According to PBE0, t-zirconium oxide (uniaxially strained by +3% along [110], zero transverse strain) has a calculated band gap of 6.16 eV. In the lab, unstrained ZrO2 (tetragonal, P42/nmc) shows a band gap of 5.8 eV.

At the PBE level, BaPbRu2O6 (Imm2, orthorhombic) shows a density of 8.191 g/cm³, a mean distance to the nearest neighbour of 2.138 Å, a lattice constant a of 5.692 Å, a lattice constant b of 8.001 Å, a lattice constant c of 5.721 Å and a mean distance from the Pb site to its 12 nearest neighbours of 2.848 Å.

According to MACE-MPA-0 (machine-learned potential), Cu3Ag3Sn2 (R3m, rhombohedral) has an energy of formation of 0.10 eV per atom.

At the PBE level, hcp elemental iron (P63/mmc, hexagonal) (strained +1.12% in shear between [1-100] and [11-20]) shows a density of states within about 0.2 eV of the Fermi level of 1.138 states/eV per atom, a mean Fermi velocity of 3.915 10⁵ m/s, an energy relative to the unstrained cell of 0.737 meV/atom and a shear stress of 2.046 GPa.

At the PBEsol level, baddeleyite-type TiO2 (P21/c) (remark: without LO-TO splitting) shows a top optical phonon of 778 cm⁻¹. Measurements on TiO2 (rutile, P42/mnm) find a highest zone-centre phonon of 826 cm⁻¹ (Raman-active B2g mode).

At the PBE level, NbW6 (C2/m, monoclinic) shows a density of states within about 0.2 eV of the Fermi level of 0.381 states/eV per atom.

At the MACE-MPA-0 (machine-learned potential) level, Lu2Si2O7 (C2/m) (+2% biaxial strain in the (010) plane) shows an energy relative to the unstrained cell of 8.136 meV/atom and a mean in-plane stress, positive in tension of 5.090 GPa.

According to PET-OMat-S (machine-learned potential), MnCo6Ni5 (P3m1, trigonal) has an energy of formation of 0.00 eV per atom.

At the MACE-MPA-0 (machine-learned potential) level, Co7Rh (Amm2, orthorhombic) shows a volume of 11.4 Å³ per atom.

According to AM05, LaMnSi2 (Cmcm) (-2% biaxial strain in the (100) plane) has a density of states within about 0.2 eV of the Fermi level of 0.495 states/eV per atom, a spin polarisation near the Fermi level of -25.98 % and a largest spin moment on one atom of 1.811 μB. In experiments on unstrained LaMnSi2 (Cmcm), the ordered moment is 2.07 μB (for Mn, 2 K, neutron powder diffraction).

According to PET-OMat-S (machine-learned potential), a sheet of MoS2 (+2.4% biaxial strain in its plane) (remark: without LO-TO splitting) has a top optical phonon of 449 cm⁻¹.

According to PBEsol, ZrMoN2 (P-6m2, hexagonal) ((0001) in-plane biaxial strain of +0.5%) has a density of states within about 0.2 eV of the Fermi level of 0.544 states/eV per atom, a mean Fermi velocity of 2.748 10⁵ m/s, an energy relative to the unstrained cell of 0.799 meV/atom and a mean in-plane stress, positive in tension of 2.220 GPa.

According to PET-OMAD-S (machine-learned potential), MnP-type platinum monosilicide ((001) in-plane biaxial strain of -2%) has an energy relative to the unstrained cell of 10.17 meV/atom and a mean in-plane stress, positive in tension of -5.413 GPa.

According to LDA, SnHfSiO6 (P2, monoclinic) (in the SnGeSiO6 lattice) (remark: doubtful) has a hole mass (harmonic mean over directions) of 1.956 m_e.

At the PBE level, LuYAl2O6 (P4/mmm, tetragonal) (remark: doubtful: it includes the strain energy of another functional's geometry) shows an energy of formation of -3.07 eV per atom.

According to r²SCAN, ordered Ga0.2Sc0.8N (I4/m, tetragonal) has a lowest optical phonon at the zone centre (negative if imaginary) of 85.54 cm⁻¹.

According to vdW-DF-C09, SbVSe4 (P63/mmc, hexagonal) has a net moment of 0.17 μB per atom.

According to PBE, α-manganese(II) telluride (uniaxial [1-100] strain of +0.5%) has a net moment of 0.00 μB per atom.

According to SevenNet-l3i5 (machine-learned potential), MnCuAsBr (P3m1) (at 4 GPa) has a volume of 18.2 Å³ per atom.

According to PBE, CrMoO6 (Pmm2, orthorhombic) has a density of 3.313 g/cm³, a mean distance to the nearest neighbour of 1.729 Å, a lattice constant a of 3.600 Å, a lattice constant b of 7.126 Å, a lattice constant c of 4.766 Å and a mean distance from the Cr site to its 5 nearest neighbours of 1.763 Å.

At the PBEsol level, ordered In0.5Ga0.5P (R3m, rhombohedral) (in the InGaAs2 lattice) shows a lowest optical phonon at the zone centre (negative if imaginary) of 68.73 cm⁻¹.

At the LDA level, 2H-carborundum ((0001) in-plane biaxial strain of -1%) shows a volume of 9.9 Å³ per atom. Measurements on unstrained SiC (P63mc) find a volume of 10.34 Å³/atom (diffraction).

According to PBE, rock-salt lanthanum monotelluride (Fm-3m, cubic) has a volume of 34.1 Å³ per atom. Experimentally, it has a volume of 33.11 Å³/atom (diffraction).

According to r²SCAN, LiAgCl2 (R-3m) has a calculated band gap of 3.13 eV.